Simulation summary

r2SCAN meta-GGA gives Co2FeSi (Fm-3m) (+0.75% biaxial strain in the (001) plane) a magnetic moment per atom of 1.50 Bohr magnetons per atom. Measurements on unstrained Co2FeSi (L2_1, Fm-3m) find a saturation moment per atom of 1.5 μB (ordered bulk samples).

MS-PBEl gives CsKTiF6 (P312) a V/N of 23.6 Å³ per atom.

r2SCAN meta-GGA predicts that InAlS2 (indium aluminum sulfide) (C2/c, #15) has a calculated energy band gap of 0.88 eV.

vdW-DF gives zinc orthogermanate (I-42m, #121) a V/N of 13.9 Å³ per atom. In the lab, Zn2GeO4 (R-3) shows a volume of 13.41 Å³/atom (diffraction).

vdW-DF3-opt1 gives Zr2NbS3Te3 (Cm, #8) an average DOS within approximately ±0.2 eV of the Fermi level of 0.508 states/eV per atom.

PET-MAD-S 1.6 (machine-learned potential) gives intermetallic Nb2Pt (I4/mcm, #140) a V/N of 17.7 Å³ per atom.

DFT (PBEsol) gives Mg2Si2PSb2As (C2, #5) a formation energy from the elements of -0.15 eV per atom.

optB88-vdW gives MgPbSe2 (P-3m1) a formation energy from the elements of -0.97 eV per atom.

PET-MAD-S 1.6 (machine-learned potential) predicts that SnCdLi2SeSTe2 (Cm, #8) has a shear modulus (VRH average) of 14.05 GPa, a Hill-averaged Young's modulus of 36.63 GPa, a VRH Poisson's ratio of 0.304, an isotropic aggregate VP of 3.339 km s⁻¹, a speed of sound (shear waves, polycrystal) of 1.772 km s⁻¹ and a Debye temperature derived from elastic moduli of 193.3 K.

SevenNet-0 (machine-learned potential) gives LaAs2O4I (P4/mmm, #123) a formation energy from the elements of -1.65 eV per atom.

HISS+SOC gives Mg2CdHgSe4 (magnesium cadmium mercury selenide) (I-4, #82) a calculated energy band gap of 2.35 eV.

M06-HF predicts that YSbO3 (R3m, #160) (using the InSbO3 cell parameters) has a calculated energy band gap of 10.71 eV.

PET-OMat-S (machine-learned potential) predicts that Cd4TeO3 (P-43m) has an enthalpy of mixing ΔH_mix from the F-43m end members CdTe and CdO of 144.2 meV/atom.

HSE06 hybrid DFT predicts that KCoO2 (P4/nmm) (-2% biaxial strain in the (001) plane) (remark: not the ground state) has a magnetic moment per atom of 1.00 Bohr magnetons per atom.

HSE06 hybrid DFT predicts that CaPb2F6 (calcium lead fluoride) (Immm, #71) has a calculated min. direct gap of 6.174 eV.

r2SCAN meta-GGA gives 4H-carborundum (-0.5% (11-20) biaxial strain) (remark: without LO-TO splitting) a highest phonon wavenumber at q = 0 (without LO–TO splitting) of 939 cm-1. In experiments on unstrained SiC (3-layer polytype, F-43m), the highest zone-centre phonon is 795 cm⁻¹ (Raman).

r2SCAN meta-GGA predicts that Al2Ga4BAs7 (R3m, #160) has a calculated energy band gap of 0.28 eV.

r2SCAN meta-GGA gives NaIrF6 (sodium iridium fluoride) (R-3, #148) (+3% [1-100] uniaxial strain, lateral dimensions fixed) (remark: doubtful: the cells may be in different spin or electronic states, so their differences needn't come from the stated change) a largest local magnetic moment (spin contribution) of 1.066 μ_B and a total energy per atom referenced to zero strain of -10.53 meV/atom.

r2SCAN meta-GGA predicts that TaNb2W3C3 (tantalum niobium tungsten carbide) (P3m1, #156) has a lattice parameter a of 3.093 Å, a c of 14.32 Å, a theoretical density of 13.35 g/cm^3 and a mean distance to the closest neighbouring atom of 2.145 Å.

DFT-LDA predicts that intermetallic Co3Al2Ga (P-3m1, #164) (remark: doubtful: it includes the strain energy of another functional's geometry) has a formation energy from the elements of -0.58 eV per atom.

DFT (PBEsol) gives MgCu2Sr2O2Se2 (I4/mmm, #139) a bulk modulus B of 80 GPa.

r2SCAN meta-GGA predicts that intermetallic Ir2CuZn (P4mm, #99) (+1.5% uniaxial strain parallel to [100]) has an average DOS within approximately ±0.2 eV of the Fermi level of 0.743 states/eV per atom, an average Fermi velocity of 3.594 10⁵ m/s, a total energy per atom referenced to zero strain of 2.543 meV/atom and a σ_uniaxial (tensile > 0) of 3.464 GPa.

HSE06 hybrid DFT gives Sr2ThAg2S5 (strontium thorium silver sulfide) (C2/m, #12) a V/N of 24.5 Å³ per atom.

DFT (PBEsol) gives MgHf3C (magnesium hafnium carbide) (Pm-3m, #221) an average DOS within approximately ±0.2 eV of the Fermi level of 0.435 states/eV per atom, a shear modulus (VRH average) of 97.72 GPa, a Hill-averaged Young's modulus of 237.6 GPa, an elastic constant C11 of 301.2 GPa, an elastic constant C12 of 58.06 GPa and an elastic constant C44 of 84.41 GPa.